According to Boltzmann equation in PET-MAD, on a structure that the potential relaxed and DFT didn't, Na2PtO2 [Immm, No. 71] (temperature: 300) has a mean lattice thermal conductivity κL at 300 K (BTE, machine learning potential) of 17.64 W/(m·K), a largest eigenvalue of the κl tensor at 300 K (MLIP + BTE) of 38.09 W/(m·K), a lattice contribution to the thermal conductivity at 300 K, minimized over direction (Boltzmann equation, ML interatomic potential) of 5.63 W/(m·K), a ratio of largest to smallest principal lattice thermal conductivity at 300 K from the phonon Boltzmann equation with a machine-learnt potential of 6.77, a directionally averaged lattice thermal conductivity κL of the isotopically pure crystal at 300 K from the phonon BTE with an ML potential of 17.72 W/(m·K) and a MLIP-predicted mean relative line width of the phonon modes at 300 K from the Peierls-Boltzmann equation of 1.48 %.
According to Boltzmann equation in PET-MAD, on a structure that the potential relaxed and DFT didn't, radium selenide [Fm-3m, No. 225] (temperature: 300) has a mean lattice thermal conductivity κL at 300 K (BTE, machine learning potential) of 1.37 W/(m·K), a largest eigenvalue of the κl tensor at 300 K (MLIP + BTE) of 1.37 W/(m·K), a lattice contribution to the thermal conductivity at 300 K, minimized over direction (Boltzmann equation, ML interatomic potential) of 1.37 W/(m·K), a ratio of largest to smallest principal lattice thermal conductivity at 300 K from the phonon Boltzmann equation with a machine-learnt potential of 1.00, a directionally averaged lattice thermal conductivity κL of the isotopically pure crystal at 300 K from the phonon BTE with an ML potential of 1.37 W/(m·K) and a MLIP-predicted mean relative line width of the phonon modes at 300 K from the Peierls-Boltzmann equation of 6.08 %.
At the Boltzmann equation in PET-OMat, on a structure that the potential relaxed and DFT didn't level, Fe2F5 [P-1, No. 2] (temperature: 300) (remark: without scattering by spins) shows a mean lattice thermal conductivity κL at 300 K (BTE, machine learning potential) of 1.81 W/(m·K), a largest eigenvalue of the κl tensor at 300 K (MLIP + BTE) of 2.30 W/(m·K), a lattice contribution to the thermal conductivity at 300 K, minimized over direction (Boltzmann equation, ML interatomic potential) of 1.04 W/(m·K), a ratio of largest to smallest principal lattice thermal conductivity at 300 K from the phonon Boltzmann equation with a machine-learnt potential of 2.21, a directionally averaged lattice thermal conductivity κL of the isotopically pure crystal at 300 K from the phonon BTE with an ML potential of 1.81 W/(m·K) and a MLIP lattice thermal conductivity in the a direction at 300 K from the phonon BTE of 2.29 W/(m·K).
According to Boltzmann equation in PET-MAD, on a structure that the potential relaxed and DFT didn't, AuRhS2 [R-3m, No. 166] (temperature: 300) has a mean lattice thermal conductivity κL at 300 K (BTE, machine learning potential) of 28.87 W/(m·K), a largest eigenvalue of the κl tensor at 300 K (MLIP + BTE) of 36.46 W/(m·K), a lattice contribution to the thermal conductivity at 300 K, minimized over direction (Boltzmann equation, ML interatomic potential) of 25.08 W/(m·K), a ratio of largest to smallest principal lattice thermal conductivity at 300 K from the phonon Boltzmann equation with a machine-learnt potential of 1.45, a directionally averaged lattice thermal conductivity κL of the isotopically pure crystal at 300 K from the phonon BTE with an ML potential of 28.97 W/(m·K) and a MLIP-predicted mean relative line width of the phonon modes at 300 K from the Peierls-Boltzmann equation of 0.70 %.
According to Boltzmann equation in PET-MAD, on a structure that the potential relaxed and DFT didn't, KAgAl2O4 [P-3m1, No. 164] (temperature: 300) has a mean lattice thermal conductivity κL at 300 K (BTE, machine learning potential) of 21.18 W/(m·K), a largest eigenvalue of the κl tensor at 300 K (MLIP + BTE) of 26.47 W/(m·K), a lattice contribution to the thermal conductivity at 300 K, minimized over direction (Boltzmann equation, ML interatomic potential) of 10.61 W/(m·K), a ratio of largest to smallest principal lattice thermal conductivity at 300 K from the phonon Boltzmann equation with a machine-learnt potential of 2.49, a directionally averaged lattice thermal conductivity κL of the isotopically pure crystal at 300 K from the phonon BTE with an ML potential of 21.78 W/(m·K) and a MLIP-predicted mean relative line width of the phonon modes at 300 K from the Peierls-Boltzmann equation of 1.23 %.
According to Boltzmann equation in PET-MAD, on a structure that the potential relaxed and DFT didn't, Os3GaAlSi3 [P-1] (temperature: 300) has a mean lattice thermal conductivity κL at 300 K (BTE, machine learning potential) of 8.81 W/(m·K), a largest eigenvalue of the κl tensor at 300 K (MLIP + BTE) of 9.47 W/(m·K), a lattice contribution to the thermal conductivity at 300 K, minimized over direction (Boltzmann equation, ML interatomic potential) of 8.08 W/(m·K), a ratio of largest to smallest principal lattice thermal conductivity at 300 K from the phonon Boltzmann equation with a machine-learnt potential of 1.17, a directionally averaged lattice thermal conductivity κL of the isotopically pure crystal at 300 K from the phonon BTE with an ML potential of 8.88 W/(m·K) and a MLIP-predicted mean relative line width of the phonon modes at 300 K from the Peierls-Boltzmann equation of 1.07 %.
According to Boltzmann equation in PET-OMat, on a structure that the potential relaxed and DFT didn't, praseodymium oxytelluride [I4/mmm, No. 139] (temperature: 300) has a mean lattice thermal conductivity κL at 300 K (BTE, machine learning potential) of 8.64 W/(m·K), a largest eigenvalue of the κl tensor at 300 K (MLIP + BTE) of 11.33 W/(m·K), a lattice contribution to the thermal conductivity at 300 K, minimized over direction (Boltzmann equation, ML interatomic potential) of 3.26 W/(m·K), a ratio of largest to smallest principal lattice thermal conductivity at 300 K from the phonon Boltzmann equation with a machine-learnt potential of 3.48, a directionally averaged lattice thermal conductivity κL of the isotopically pure crystal at 300 K from the phonon BTE with an ML potential of 8.81 W/(m·K) and a MLIP-predicted mean relative line width of the phonon modes at 300 K from the Peierls-Boltzmann equation of 1.20 %.
At the Boltzmann equation in PET-MAD, on a structure that the potential relaxed and DFT didn't level, Au7InGa6O14 [R-3, No. 148] (temperature: 300, grain: 50) shows a mean lattice thermal conductivity κL at 300 K (BTE, machine learning potential) of 11.16 W/(m·K), a largest eigenvalue of the κl tensor at 300 K (MLIP + BTE) of 15.50 W/(m·K), a lattice contribution to the thermal conductivity at 300 K, minimized over direction (Boltzmann equation, ML interatomic potential) of 8.98 W/(m·K), a ratio of largest to smallest principal lattice thermal conductivity at 300 K from the phonon Boltzmann equation with a machine-learnt potential of 1.73, a directionally averaged lattice thermal conductivity κL of the isotopically pure crystal at 300 K from the phonon BTE with an ML potential of 11.19 W/(m·K) and a MLIP-predicted mean relative line width of the phonon modes at 300 K from the Peierls-Boltzmann equation of 1.65 %.
At the Boltzmann equation in PET-OMat, on a structure that the potential relaxed and DFT didn't level, γ-CoV2O6 [P-1] (temperature: 300) (remark: without scattering by spins) shows a mean lattice thermal conductivity κL at 300 K (BTE, machine learning potential) of 3.30 W/(m·K), a largest eigenvalue of the κl tensor at 300 K (MLIP + BTE) of 3.95 W/(m·K), a lattice contribution to the thermal conductivity at 300 K, minimized over direction (Boltzmann equation, ML interatomic potential) of 2.81 W/(m·K), a ratio of largest to smallest principal lattice thermal conductivity at 300 K from the phonon Boltzmann equation with a machine-learnt potential of 1.40, a directionally averaged lattice thermal conductivity κL of the isotopically pure crystal at 300 K from the phonon BTE with an ML potential of 3.31 W/(m·K) and a MLIP lattice thermal conductivity in the a direction at 300 K from the phonon BTE of 3.59 W/(m·K).
According to Boltzmann equation in PET-MAD, on a structure that the potential relaxed and DFT didn't, CaSiN2 [P212121] (temperature: 300) has a mean lattice thermal conductivity κL at 300 K (BTE, machine learning potential) of 7.10 W/(m·K), a largest eigenvalue of the κl tensor at 300 K (MLIP + BTE) of 8.09 W/(m·K), a lattice contribution to the thermal conductivity at 300 K, minimized over direction (Boltzmann equation, ML interatomic potential) of 6.30 W/(m·K), a ratio of largest to smallest principal lattice thermal conductivity at 300 K from the phonon Boltzmann equation with a machine-learnt potential of 1.29, a directionally averaged lattice thermal conductivity κL of the isotopically pure crystal at 300 K from the phonon BTE with an ML potential of 7.15 W/(m·K) and a MLIP-predicted mean relative line width of the phonon modes at 300 K from the Peierls-Boltzmann equation of 1.52 %.
At the Boltzmann equation in PET-MAD, on a structure that the potential relaxed and DFT didn't level, YLF [I4_1/a, No. 88] (temperature: 300, grain: 20) shows a mean lattice thermal conductivity κL at 300 K (BTE, machine learning potential) of 5.38 W/(m·K), a largest eigenvalue of the κl tensor at 300 K (MLIP + BTE) of 6.30 W/(m·K), a lattice contribution to the thermal conductivity at 300 K, minimized over direction (Boltzmann equation, ML interatomic potential) of 4.92 W/(m·K), a ratio of largest to smallest principal lattice thermal conductivity at 300 K from the phonon Boltzmann equation with a machine-learnt potential of 1.28, a directionally averaged lattice thermal conductivity κL of the isotopically pure crystal at 300 K from the phonon BTE with an ML potential of 5.40 W/(m·K) and a MLIP-predicted mean relative line width of the phonon modes at 300 K from the Peierls-Boltzmann equation of 2.10 %. Experimentally, it has a thermal conductivity of 6 W/(m K) (laser rod material).
At the Boltzmann equation in PET-MAD, on a structure that the potential relaxed and DFT didn't level, TlCuCd2Sb2S6 [I-42m, No. 121] (temperature: 300) shows a mean lattice thermal conductivity κL at 300 K (BTE, machine learning potential) of 0.44 W/(m·K), a largest eigenvalue of the κl tensor at 300 K (MLIP + BTE) of 0.45 W/(m·K), a lattice contribution to the thermal conductivity at 300 K, minimized over direction (Boltzmann equation, ML interatomic potential) of 0.41 W/(m·K), a ratio of largest to smallest principal lattice thermal conductivity at 300 K from the phonon Boltzmann equation with a machine-learnt potential of 1.10, a directionally averaged lattice thermal conductivity κL of the isotopically pure crystal at 300 K from the phonon BTE with an ML potential of 0.44 W/(m·K) and a MLIP-predicted mean relative line width of the phonon modes at 300 K from the Peierls-Boltzmann equation of 3.87 %.
At the Boltzmann equation in PET-MAD, on a structure that the potential relaxed and DFT didn't level, LiTlTe2 [I-42d, No. 122] (temperature: 300) shows a mean lattice thermal conductivity κL at 300 K (BTE, machine learning potential) of 1.02 W/(m·K), a largest eigenvalue of the κl tensor at 300 K (MLIP + BTE) of 1.08 W/(m·K), a lattice contribution to the thermal conductivity at 300 K, minimized over direction (Boltzmann equation, ML interatomic potential) of 0.99 W/(m·K), a ratio of largest to smallest principal lattice thermal conductivity at 300 K from the phonon Boltzmann equation with a machine-learnt potential of 1.08, a directionally averaged lattice thermal conductivity κL of the isotopically pure crystal at 300 K from the phonon BTE with an ML potential of 1.03 W/(m·K) and a MLIP-predicted mean relative line width of the phonon modes at 300 K from the Peierls-Boltzmann equation of 3.00 %.
According to Boltzmann equation in PET-MAD, on a structure that the potential relaxed and DFT didn't, CuCoO2 [R-3m] (temperature: 300) has a mean lattice thermal conductivity κL at 300 K (BTE, machine learning potential) of 104.67 W/(m·K), a largest eigenvalue of the κl tensor at 300 K (MLIP + BTE) of 111.65 W/(m·K), a lattice contribution to the thermal conductivity at 300 K, minimized over direction (Boltzmann equation, ML interatomic potential) of 101.19 W/(m·K), a ratio of largest to smallest principal lattice thermal conductivity at 300 K from the phonon Boltzmann equation with a machine-learnt potential of 1.10, a directionally averaged lattice thermal conductivity κL of the isotopically pure crystal at 300 K from the phonon BTE with an ML potential of 107.71 W/(m·K) and a MLIP-predicted mean relative line width of the phonon modes at 300 K from the Peierls-Boltzmann equation of 1.13 %.
According to Boltzmann equation in PET-MAD, on a structure that the potential relaxed and DFT didn't, hafnium germanate [Cmmm, No. 65] (temperature: 300) has a mean lattice thermal conductivity κL at 300 K (BTE, machine learning potential) of 22.24 W/(m·K), a largest eigenvalue of the κl tensor at 300 K (MLIP + BTE) of 26.23 W/(m·K), a lattice contribution to the thermal conductivity at 300 K, minimized over direction (Boltzmann equation, ML interatomic potential) of 17.13 W/(m·K), a ratio of largest to smallest principal lattice thermal conductivity at 300 K from the phonon Boltzmann equation with a machine-learnt potential of 1.53, a directionally averaged lattice thermal conductivity κL of the isotopically pure crystal at 300 K from the phonon BTE with an ML potential of 22.53 W/(m·K) and a MLIP-predicted mean relative line width of the phonon modes at 300 K from the Peierls-Boltzmann equation of 1.69 %.
According to Boltzmann equation in PET-MAD, on a structure that the potential relaxed and DFT didn't, germanium dioxide [C2/m, No. 12] (temperature: 300) has a mean lattice thermal conductivity κL at 300 K (BTE, machine learning potential) of 27.63 W/(m·K), a largest eigenvalue of the κl tensor at 300 K (MLIP + BTE) of 41.18 W/(m·K), a lattice contribution to the thermal conductivity at 300 K, minimized over direction (Boltzmann equation, ML interatomic potential) of 17.29 W/(m·K), a ratio of largest to smallest principal lattice thermal conductivity at 300 K from the phonon Boltzmann equation with a machine-learnt potential of 2.38, a directionally averaged lattice thermal conductivity κL of the isotopically pure crystal at 300 K from the phonon BTE with an ML potential of 28.91 W/(m·K) and a MLIP-predicted mean relative line width of the phonon modes at 300 K from the Peierls-Boltzmann equation of 0.91 %. Experiment gives GeO2 (P42/mnm) a thermal conductivity of 52.9 W/(m K) (film, 1100 nm, along c, 300 K, time-domain thermoreflectance).
According to Boltzmann equation in PET-MAD, on a structure that the potential relaxed and DFT didn't, TlPbAl3SiO8 [Pc, No. 7] (temperature: 300) has a mean lattice thermal conductivity κL at 300 K (BTE, machine learning potential) of 1.30 W/(m·K), a largest eigenvalue of the κl tensor at 300 K (MLIP + BTE) of 1.41 W/(m·K), a lattice contribution to the thermal conductivity at 300 K, minimized over direction (Boltzmann equation, ML interatomic potential) of 1.14 W/(m·K), a ratio of largest to smallest principal lattice thermal conductivity at 300 K from the phonon Boltzmann equation with a machine-learnt potential of 1.24, a directionally averaged lattice thermal conductivity κL of the isotopically pure crystal at 300 K from the phonon BTE with an ML potential of 1.30 W/(m·K) and a MLIP-predicted mean relative line width of the phonon modes at 300 K from the Peierls-Boltzmann equation of 5.82 %.
According to Boltzmann equation in PET-MAD, on a structure that the potential relaxed and DFT didn't, bismuth selenide [R-3m, No. 166] (temperature: 300, grain: 50) has a mean lattice thermal conductivity κL at 300 K (BTE, machine learning potential) of 1.85 W/(m·K), a largest eigenvalue of the κl tensor at 300 K (MLIP + BTE) of 2.39 W/(m·K), a lattice contribution to the thermal conductivity at 300 K, minimized over direction (Boltzmann equation, ML interatomic potential) of 0.77 W/(m·K), a ratio of largest to smallest principal lattice thermal conductivity at 300 K from the phonon Boltzmann equation with a machine-learnt potential of 3.08, a directionally averaged lattice thermal conductivity κL of the isotopically pure crystal at 300 K from the phonon BTE with an ML potential of 1.86 W/(m·K) and a MLIP-predicted mean relative line width of the phonon modes at 300 K from the Peierls-Boltzmann equation of 3.85 %. In experiments on it, the thermal conductivity is 1.8 W/(m K) (300 K, less the electrons' part).
According to Boltzmann equation in PET-MAD, on a structure that the potential relaxed and DFT didn't, Bi2Si2O7 [P2_1/c, No. 14] (temperature: 300) has a mean lattice thermal conductivity κL at 300 K (BTE, machine learning potential) of 0.92 W/(m·K), a largest eigenvalue of the κl tensor at 300 K (MLIP + BTE) of 1.05 W/(m·K), a lattice contribution to the thermal conductivity at 300 K, minimized over direction (Boltzmann equation, ML interatomic potential) of 0.83 W/(m·K), a ratio of largest to smallest principal lattice thermal conductivity at 300 K from the phonon Boltzmann equation with a machine-learnt potential of 1.26, a directionally averaged lattice thermal conductivity κL of the isotopically pure crystal at 300 K from the phonon BTE with an ML potential of 0.92 W/(m·K) and a MLIP-predicted mean relative line width of the phonon modes at 300 K from the Peierls-Boltzmann equation of 5.48 %.
At the Boltzmann equation in PET-MAD, on a structure that the potential relaxed and DFT didn't level, ZnAl2SnN4 [P-42m, No. 111] (temperature: 300, grain: 20) shows a mean lattice thermal conductivity κL at 300 K (BTE, machine learning potential) of 76.85 W/(m·K), a largest eigenvalue of the κl tensor at 300 K (MLIP + BTE) of 82.22 W/(m·K), a lattice contribution to the thermal conductivity at 300 K, minimized over direction (Boltzmann equation, ML interatomic potential) of 66.11 W/(m·K), a ratio of largest to smallest principal lattice thermal conductivity at 300 K from the phonon Boltzmann equation with a machine-learnt potential of 1.24, a directionally averaged lattice thermal conductivity κL of the isotopically pure crystal at 300 K from the phonon BTE with an ML potential of 85.52 W/(m·K) and a MLIP-predicted mean relative line width of the phonon modes at 300 K from the Peierls-Boltzmann equation of 0.48 %.
According to Boltzmann equation in PET-OMat, on a structure that the potential relaxed and DFT didn't, CaCuPt2O6 [Cmmm, No. 65] (temperature: 300) (remark: without scattering by spins) has a mean lattice thermal conductivity κL at 300 K (BTE, machine learning potential) of 28.16 W/(m·K), a largest eigenvalue of the κl tensor at 300 K (MLIP + BTE) of 41.76 W/(m·K), a lattice contribution to the thermal conductivity at 300 K, minimized over direction (Boltzmann equation, ML interatomic potential) of 16.39 W/(m·K), a ratio of largest to smallest principal lattice thermal conductivity at 300 K from the phonon Boltzmann equation with a machine-learnt potential of 2.55, a directionally averaged lattice thermal conductivity κL of the isotopically pure crystal at 300 K from the phonon BTE with an ML potential of 28.52 W/(m·K) and a MLIP lattice thermal conductivity in the a direction at 300 K from the phonon BTE of 26.34 W/(m·K).
According to Boltzmann equation in PET-MAD, on a structure that the potential relaxed and DFT didn't, AuAcO2 [R-3m, No. 166] (temperature: 300) has a mean lattice thermal conductivity κL at 300 K (BTE, machine learning potential) of 11.27 W/(m·K), a largest eigenvalue of the κl tensor at 300 K (MLIP + BTE) of 13.54 W/(m·K), a lattice contribution to the thermal conductivity at 300 K, minimized over direction (Boltzmann equation, ML interatomic potential) of 10.14 W/(m·K), a ratio of largest to smallest principal lattice thermal conductivity at 300 K from the phonon Boltzmann equation with a machine-learnt potential of 1.33, a directionally averaged lattice thermal conductivity κL of the isotopically pure crystal at 300 K from the phonon BTE with an ML potential of 11.28 W/(m·K) and a MLIP-predicted mean relative line width of the phonon modes at 300 K from the Peierls-Boltzmann equation of 2.46 %.
According to Boltzmann equation in PET-MAD, on a structure that the potential relaxed and DFT didn't, MgBeCo4O8 [F-43m, No. 216] (temperature: 300) has a mean lattice thermal conductivity κL at 300 K (BTE, machine learning potential) of 28.52 W/(m·K), a largest eigenvalue of the κl tensor at 300 K (MLIP + BTE) of 28.52 W/(m·K), a lattice contribution to the thermal conductivity at 300 K, minimized over direction (Boltzmann equation, ML interatomic potential) of 28.52 W/(m·K), a ratio of largest to smallest principal lattice thermal conductivity at 300 K from the phonon Boltzmann equation with a machine-learnt potential of 1.00, a directionally averaged lattice thermal conductivity κL of the isotopically pure crystal at 300 K from the phonon BTE with an ML potential of 28.77 W/(m·K) and a MLIP-predicted mean relative line width of the phonon modes at 300 K from the Peierls-Boltzmann equation of 0.60 %.
At the Boltzmann equation in PET-MAD, on a structure that the potential relaxed and DFT didn't level, Na2NiO2 [Cmc2_1, No. 36] (temperature: 300) shows a mean lattice thermal conductivity κL at 300 K (BTE, machine learning potential) of 7.46 W/(m·K), a largest eigenvalue of the κl tensor at 300 K (MLIP + BTE) of 16.47 W/(m·K), a lattice contribution to the thermal conductivity at 300 K, minimized over direction (Boltzmann equation, ML interatomic potential) of 2.73 W/(m·K), a ratio of largest to smallest principal lattice thermal conductivity at 300 K from the phonon Boltzmann equation with a machine-learnt potential of 6.04, a directionally averaged lattice thermal conductivity κL of the isotopically pure crystal at 300 K from the phonon BTE with an ML potential of 7.51 W/(m·K) and a MLIP-predicted mean relative line width of the phonon modes at 300 K from the Peierls-Boltzmann equation of 2.36 %.
According to Boltzmann equation in PET-MAD, on a structure that the potential relaxed and DFT didn't, Hg3TeO6 [R-3] (temperature: 300) has a mean lattice thermal conductivity κL at 300 K (BTE, machine learning potential) of 4.43 W/(m·K), a largest eigenvalue of the κl tensor at 300 K (MLIP + BTE) of 4.80 W/(m·K), a lattice contribution to the thermal conductivity at 300 K, minimized over direction (Boltzmann equation, ML interatomic potential) of 3.69 W/(m·K), a ratio of largest to smallest principal lattice thermal conductivity at 300 K from the phonon Boltzmann equation with a machine-learnt potential of 1.30, a directionally averaged lattice thermal conductivity κL of the isotopically pure crystal at 300 K from the phonon BTE with an ML potential of 4.46 W/(m·K) and a MLIP-predicted mean relative line width of the phonon modes at 300 K from the Peierls-Boltzmann equation of 1.67 %.
At the Boltzmann equation in PET-MAD, on a structure that the potential relaxed and DFT didn't level, BaHgAuAlTe4 [P31] (temperature: 300) shows a mean lattice thermal conductivity κL at 300 K (BTE, machine learning potential) of 0.32 W/(m·K), a largest eigenvalue of the κl tensor at 300 K (MLIP + BTE) of 0.36 W/(m·K), a lattice contribution to the thermal conductivity at 300 K, minimized over direction (Boltzmann equation, ML interatomic potential) of 0.24 W/(m·K), a ratio of largest to smallest principal lattice thermal conductivity at 300 K from the phonon Boltzmann equation with a machine-learnt potential of 1.50, a directionally averaged lattice thermal conductivity κL of the isotopically pure crystal at 300 K from the phonon BTE with an ML potential of 0.32 W/(m·K) and a MLIP-predicted mean relative line width of the phonon modes at 300 K from the Peierls-Boltzmann equation of 4.10 %.
According to Boltzmann equation in PET-MAD, on a structure that the potential relaxed and DFT didn't, Cs2Cd5Sb4 [Cmcm, No. 63] (temperature: 300) (remark: without scattering by electrons) has a mean lattice thermal conductivity κL at 300 K (BTE, machine learning potential) of 0.56 W/(m·K) and a directionally averaged lattice thermal conductivity κL of the isotopically pure crystal at 300 K from the phonon BTE with an ML potential of 0.56 W/(m·K).
At the Boltzmann equation in PET-MAD, on a structure that the potential relaxed and DFT didn't level, Tl2Ca2O5 [Cmc2_1, No. 36] (temperature: 300) shows a mean lattice thermal conductivity κL at 300 K (BTE, machine learning potential) of 3.02 W/(m·K), a largest eigenvalue of the κl tensor at 300 K (MLIP + BTE) of 4.46 W/(m·K), a lattice contribution to the thermal conductivity at 300 K, minimized over direction (Boltzmann equation, ML interatomic potential) of 2.01 W/(m·K), a ratio of largest to smallest principal lattice thermal conductivity at 300 K from the phonon Boltzmann equation with a machine-learnt potential of 2.21, a directionally averaged lattice thermal conductivity κL of the isotopically pure crystal at 300 K from the phonon BTE with an ML potential of 3.03 W/(m·K) and a MLIP-predicted mean relative line width of the phonon modes at 300 K from the Peierls-Boltzmann equation of 3.83 %.
According to Boltzmann equation in PET-MAD, on a structure that the potential relaxed and DFT didn't, rubidium disilicate [P-43m, No. 215] (temperature: 300) has a mean lattice thermal conductivity κL at 300 K (BTE, machine learning potential) of 1.41 W/(m·K), a largest eigenvalue of the κl tensor at 300 K (MLIP + BTE) of 1.41 W/(m·K), a lattice contribution to the thermal conductivity at 300 K, minimized over direction (Boltzmann equation, ML interatomic potential) of 1.41 W/(m·K), a ratio of largest to smallest principal lattice thermal conductivity at 300 K from the phonon Boltzmann equation with a machine-learnt potential of 1.00, a directionally averaged lattice thermal conductivity κL of the isotopically pure crystal at 300 K from the phonon BTE with an ML potential of 1.43 W/(m·K) and a MLIP-predicted mean relative line width of the phonon modes at 300 K from the Peierls-Boltzmann equation of 2.74 %.
According to Boltzmann equation in PET-MAD, on a structure that the potential relaxed and DFT didn't, TiSn3O8 [Cmmm] (temperature: 300) has a mean lattice thermal conductivity κL at 300 K (BTE, machine learning potential) of 22.72 W/(m·K), a largest eigenvalue of the κl tensor at 300 K (MLIP + BTE) of 29.55 W/(m·K), a lattice contribution to the thermal conductivity at 300 K, minimized over direction (Boltzmann equation, ML interatomic potential) of 18.32 W/(m·K), a ratio of largest to smallest principal lattice thermal conductivity at 300 K from the phonon Boltzmann equation with a machine-learnt potential of 1.61, a directionally averaged lattice thermal conductivity κL of the isotopically pure crystal at 300 K from the phonon BTE with an ML potential of 23.40 W/(m·K) and a MLIP-predicted mean relative line width of the phonon modes at 300 K from the Peierls-Boltzmann equation of 1.30 %.
At the Boltzmann equation in PET-MAD, on a structure that the potential relaxed and DFT didn't level, Fe3GaAlSi3 [P-1, No. 2] (temperature: 300) shows a mean lattice thermal conductivity κL at 300 K (BTE, machine learning potential) of 8.84 W/(m·K), a largest eigenvalue of the κl tensor at 300 K (MLIP + BTE) of 9.79 W/(m·K), a lattice contribution to the thermal conductivity at 300 K, minimized over direction (Boltzmann equation, ML interatomic potential) of 7.93 W/(m·K), a ratio of largest to smallest principal lattice thermal conductivity at 300 K from the phonon Boltzmann equation with a machine-learnt potential of 1.24, a directionally averaged lattice thermal conductivity κL of the isotopically pure crystal at 300 K from the phonon BTE with an ML potential of 8.93 W/(m·K) and a MLIP-predicted mean relative line width of the phonon modes at 300 K from the Peierls-Boltzmann equation of 0.90 %.
At the Boltzmann equation in PET-MAD, on a structure that the potential relaxed and DFT didn't level, Cs2TiSnMo2As2O16 [P-1] (temperature: 300) shows a mean lattice thermal conductivity κL at 300 K (BTE, machine learning potential) of 0.77 W/(m·K), a largest eigenvalue of the κl tensor at 300 K (MLIP + BTE) of 1.00 W/(m·K), a lattice contribution to the thermal conductivity at 300 K, minimized over direction (Boltzmann equation, ML interatomic potential) of 0.38 W/(m·K), a ratio of largest to smallest principal lattice thermal conductivity at 300 K from the phonon Boltzmann equation with a machine-learnt potential of 2.63, a directionally averaged lattice thermal conductivity κL of the isotopically pure crystal at 300 K from the phonon BTE with an ML potential of 0.78 W/(m·K) and a MLIP-predicted mean relative line width of the phonon modes at 300 K from the Peierls-Boltzmann equation of 6.42 %.